First-principles data

Q: What does BLYP give for cubic ZrBaO$_3$?
A: The isotropic shear modulus is 87.7 GPa, the isotropic Young's modulus is 218 GPa, the aggregate Poisson's ratio is 0.243, the elastic tensor component C$_{11}$ is 269 GPa, the elastic tensor component C$_{12}$ is 77.4 GPa and the elastic tensor component C$_{13}$ is 77.4 GPa.
Experimentally, ZrBaO3 (Pm-3m) has a shear modulus of 97.2 GPa (polycrystal, 96% dense, 298 K), a Young's modulus of 240.5 GPa (polycrystal, 96% dense, 298 K) and a Poisson's ratio of 0.31.

Q: What does rev-vdW-DF2 give for half-Heusler ZrCoSb (F-43m)?
A: The a is 6.066 Å.
Experiment gives ZrCoSb (F-43m) a = 6.068 Å (half-Heusler).

Q: What does rev-vdW-DF2 give for perovskite CaCsCl$_3$?
A: The a is 5.374 Å.
When CaCsCl3 (Pm-3m) is measured, a = 5.396 Å (perovskite).

Task: estimate the G₀W₀@r²SCAN result for VTl$_3$S$_4$ (I-43m) (based on the r²SCAN-rVV10 crystal structure).
Answer: calculated band gap E$_g$ 2.90 eV
When VTl3S4 (I-43m) is measured, the band gap is 1.76 eV (cubic, photoconductivity).

Q: What does BLYP give for Ba2YGaTe5 (Cmc21)?
A: The V/N is 39.5 Å^3/atom.
In the lab, Ba2YGaTe5 (Cmc21) shows a volume of 34.73 Å³/atom (153 K, diffraction).

Task: estimate the r2SCAN result for D024 Pd$_3$Ti.
Answer: formation energy from the elements -0.66 eV/atom
Experimentally, Pd3Ti (P63/mmc) has a formation enthalpy of -260 kJ/mol.

Q: What does r²SCAN with independent particles and G0W0's gap, at 589 nm give for B1 MgS (at the r2SCAN geometry)?
A: The refr. index is 2.21 and the double refraction is 0.000.
Experiment gives it a refractive index of 2.268 (at 589 nm, 298 K).

Q: What does r²SCAN+D4 give for W$_2$YbLiO$_8$ (P2/c)?
A: The formation energy from the elements is -2.68 eV/atom.

Q: What does BLYP give for rutile TiO$_2$ (P4$_2$/mnm)?
A: The compression modulus is 195 GPa.
As measured, it has a bulk modulus of 216 GPa (rutile, isothermal).

Task: estimate the r2SCAN result for hexagonal AlCe$_3$.
Answer: m$_{spin}$(Ce) 0.79 Bohr magnetons

Q: What does B3LYP give for kesterite-type SnZnCu$_2$S$_4$?
A: The a is 5.545 Å and the unit cell dimension c is 11.049 Å.
Measurements on it find a = 5.427 Å (tetragonal).

Task: estimate the RPBE result for BeTe (F-43m) (remark: of the electrons alone, at long wavelengths).
Answer: refr. index 2.70 and double refraction 0.000
When BeTe (F-43m) is measured, the refractive index is 2.65 (at 589 nm).

Q: What does B3LYP give for hexagonal LaBr3 (P63/m)?
A: The calculated band gap E$_g$ is 4.96 eV.
When it is measured, the band gap is 5.3 eV.

Q: What does r²SCAN+D3 give for AgCs$_2$F$_4$ (Cmce)?
A: The m$_{spin}$(Ag) is 0.56 Bohr magnetons.

Q: What does HSE06+D3 give for eta-TiNi3 (P63/mmc)?
A: The a is 4.959 Å and the unit cell dimension c is 8.118 Å.
Experiment gives TiNi3 (P63/mmc) a = 5.109, c = 8.319 Å (D0_24, 74.77 at.% Ni).

Task: estimate the BEEF-vdW result for B20 MnSi.
Answer: m$_{spin}$(Mn) 1.03 Bohr magnetons
In experiments on it, the ordered moment is 0.4 μB (cubic B20, for Mn, 0 K).

Q: What does HSE06 give for V$_2$CAs MAX phase?
A: The m$_{spin}$(V) is 0.00 Bohr magnetons.

Task: estimate the revPBE result for famatinite-type Cu$_3$SbSe$_4$.
Answer: elastic tensor component C$_{33}$ 68.9 GPa, elastic tensor component C$_{44}$ 26.8 GPa and elastic tensor component C$_{66}$ 25.1 GPa

Task: estimate the PBEsol result for Co$_3$LuB$_2$ (P6/mmm).
Answer: m$_{spin}$(Co) 0.00 Bohr magnetons

Task: estimate the revPBE result for anglesite (PbSO4) (Pnma).
Answer: a 8.864 Å, unit cell dimension b 5.690 Å and unit cell dimension c 7.338 Å
Experiment gives PbSO4 (Pnma) a = 8.48 Å (synchrotron powder XRD, on the paper's own axes).

Task: estimate the BLYP result for VCuRb$_2$S$_4$ (Fddd).
Answer: formation energy from the elements -1.14 eV/atom

Task: estimate the r²SCAN+rVV10 result for hexagonal NiS.
Answer: isotropic shear modulus 53.0 GPa, isotropic Young's modulus 138 GPa, aggregate Poisson's ratio 0.304, elastic tensor component C$_{11}$ 200 GPa, elastic tensor component C$_{12}$ 83.4 GPa and elastic tensor component C$_{13}$ 76.6 GPa

Task: estimate the HSE06 result for calcite-type GaBO$_3$.
Answer: V/N 8.6 Å^3/atom
Measurements on it find a volume of 8.53 Å³/atom (100 K, diffraction).

Task: estimate the r²SCANh result for gamma-InSe.
Answer: formation energy from the elements -0.72 eV/atom
In the lab, it shows a formation enthalpy of -118 kJ/mol (rhombohedral, 298 K).

Q: What does CAM-B3LYP give for Tl4Nb2S11 (P-1) (on the r2SCAN+rVV10 structure)?
A: The calculated smallest direct band-gap energy E$_g$,dir is 4.57 eV.

Q: What does r²SCANh give for beta-GaS?
A: The electronic part of the relative permittivity (ε$_{el}$) is 5.35.
In the lab, GaS (P63/mmc) shows an electronic permittivity of 5.3 (hexagonal, along c).

Task: estimate the HLE17 result for K3Nb2AsSe11 (Cc) (on the r2SCAN+rVV10 structure).
Answer: calculated band gap E$_g$ 1.44 eV

Task: estimate the vdW-DF-cx result for tetragonal BiOBr (remark: without LO-TO splitting).
Answer: maximum zone-center phonon frequency (no LO-TO splitting) 454 cm^-1

Q: What does revPBE give for FeNaO$_2$ (Pna2$_1$)?
A: The V/N is 14.3 Å^3/atom.
When it is measured, the volume is 13.60 Å³/atom (diffraction).

Q: What does rVV10 give for MoVO$_5$ (P4/n)?
A: The formation energy from the elements is -2.30 eV/atom.

Task: estimate the PBE result for TmPO4 (I41/amd) (remark: the highest of several in any direction).
Answer: Γ-point LO phonon wavenumber 1144 cm^-1

Q: What does HSEsol give for orthorhombic FeYO$_3$ (Pnma)?
A: The ε$_s$ is 24.8.